DFT results

r2SCAN+U+rVV10 predicts that MoF₄ (#15) has a maximum local moment m_max of 0.98 μ_B, a magnetization of 0.00 T and a min(E_non-FM) − EFM of -11 meV per magnetic atom.
r2SCAN+U predicts that TiNb2O5 (P1) (remark: the magnetic order is undecided) has a maximum local moment m_max of 0.61 μ_B, a magnetization of 0.06 T and a min(E_non-FM) − EFM of 0.0 meV per magnetic atom.
r2SCAN+rVV10 predicts that RuCuO₄ (#14) has a maximum local moment m_max of 0.73 μ_B, a magnetization of 0.00 T, a spin polarization ratio at the Fermi energy (absolute value) of 0.00 % and a min(E_non-FM) − EFM of -26.4 meV per magnetic atom.
DFT-HSE06 gives monoclinic FeCaO₃ a maximum local moment m_max of 3.86 μ_B and a magnetization of 0.88 T. Experimentally, it has an ordered moment of 3.5 μB (for Fe, the larger of two sites' moments, by neutron diffraction).
DFT-r2SCAN gives Tc₄TaZr₂C₃ (#139) (remark: the magnetic order is undecided) a maximum local moment m_max of 0.21 μ_B, a magnetization of 0.03 T, a spin polarization ratio at the Fermi energy (absolute value) of 30 % and a min(E_non-FM) − EFM of 2.8 meV per magnetic atom.
DFT-r2SCAN gives CoMnNb (#74) a maximum local moment m_max of 2.74 μ_B, a magnetization of 0.00 T, a spin polarization ratio at the Fermi energy (absolute value) of 0.00 % and a min(E_non-FM) − EFM of -4 meV per magnetic atom.
r2SCAN+U gives FeYCaO₄ (#129) a maximum local moment m_max of 3.80 μ_B, a magnetization of 0.00 T and a min(E_non-FM) − EFM of -259 meV per magnetic atom.
DFT-r2SCAN gives In₂Ca₂SrN₄ (#11) a maximum local moment m_max of 0.24 μ_B, a magnetization of 0.00 T, a spin polarization ratio at the Fermi energy (absolute value) of 0.00 % and a min(E_non-FM) − EFM of -60 meV per magnetic atom.
DFT-r2SCAN gives VWNi2 (P-1) a maximum local moment m_max of 0.66 μ_B, a magnetization of 0.00 T, a spin polarization ratio at the Fermi energy (absolute value) of 0.00 % and a min(E_non-FM) − EFM of -4 meV per magnetic atom.
r2SCAN+rVV10 gives MoVS₄F (#2) a maximum local moment m_max of 2.23 μ_B and a magnetization of 0.00 T.
DFT-r2SCAN predicts that AuNi₂ (#147) (remark: the magnetic order is undecided) has a maximum local moment m_max of 0.85 μ_B, a magnetization of 0.45 T, a spin polarization ratio at the Fermi energy (absolute value) of 66 % and a min(E_non-FM) − EFM of 0.0 meV per magnetic atom.
DFT-r2SCAN gives CoSc2VN4 (P-1) a maximum local moment m_max of 1.16 μ_B, a magnetization of 0.00 T and a min(E_non-FM) − EFM of -41 meV per magnetic atom.
r2SCAN+rVV10 gives NiZnLa₂S₆ (#1) (remark: the magnetic order is undecided) a maximum local moment m_max of 1.22 μ_B, a magnetization of 0.00 T and a spin polarization ratio at the Fermi energy (absolute value) of 24 %.
DFT-r2SCAN predicts that PtFe₃ (#225) has a maximum local moment m_max of 3.15 μ_B, a magnetization of 2.11 T, a spin polarization ratio at the Fermi energy (absolute value) of 54 % and a min(E_non-FM) − EFM of 193 meV per magnetic atom. Experimentally, PtFe3 (Cu3Au type, Pm-3m) has a saturation moment per atom of 2.24 μB (0 K, ordered state). Experimentally, PtFe3 (Pm-3m) has an ordered moment of 2.7 μB (for Fe).
r2SCAN+U predicts that NiCr2ZrO6 (Pna21) has a maximum local moment m_max of 2.37 μ_B, a magnetization of 0.00 T and a min(E_non-FM) − EFM of -42 meV per magnetic atom.
DFT-r2SCAN gives AlRuO4 (I41md) a maximum local moment m_max of 1.41 μ_B, a magnetization of 0.00 T and a min(E_non-FM) − EFM of -154 meV per magnetic atom.
DFT-r2SCAN gives SnMn₂YSi (#107) a maximum local moment m_max of 3.45 μ_B, a magnetization of 0.00 T, a spin polarization ratio at the Fermi energy (absolute value) of 0.00 % and a min(E_non-FM) − EFM of -15 meV per magnetic atom.
r2SCAN+U gives In₃NiO₆ (#2) (remark: the magnetic order is undecided) a maximum local moment m_max of 1.45 μ_B, a magnetization of 0.10 T, a spin polarization ratio at the Fermi energy (absolute value) of 100 % and a min(E_non-FM) − EFM of 0.0 meV per magnetic atom.
DFT-r2SCAN gives CoK₂O₃ (#67) a maximum local moment m_max of 2.75 μ_B, a magnetization of 0.00 T and a min(E_non-FM) − EFM of -390 meV per magnetic atom.
DFT-r2SCAN gives CoBaN (#62) a maximum local moment m_max of 1.54 μ_B, a magnetization of 0.33 T, a spin polarization ratio at the Fermi energy (absolute value) of 54 % and a min(E_non-FM) − EFM of 5 meV per magnetic atom.
DFT-r2SCAN predicts that Cu₄SrO₃ (#47) has a maximum local moment m_max of 0.47 μ_B, a magnetization of 0.00 T, a spin polarization ratio at the Fermi energy (absolute value) of 0.00 % and a min(E_non-FM) − EFM of -42 meV per magnetic atom.
DFT-r2SCAN predicts that LuFeC (P42/mmc) has a maximum local moment m_max of 1.84 μ_B, a magnetization of 0.00 T, a spin polarization ratio at the Fermi energy (absolute value) of 0.00 % and a min(E_non-FM) − EFM of -190 meV per magnetic atom.
r2SCAN+U gives VAlSiBO₆ (#14) a maximum local moment m_max of 2.26 μ_B, a magnetization of 0.00 T and a min(E_non-FM) − EFM of -7 meV per magnetic atom.
DFT-r2SCAN gives Mn₄MoTi (#216) a maximum local moment m_max of 2.90 μ_B, a magnetization of 0.00 T and a spin polarization ratio at the Fermi energy (absolute value) of 0.00 %.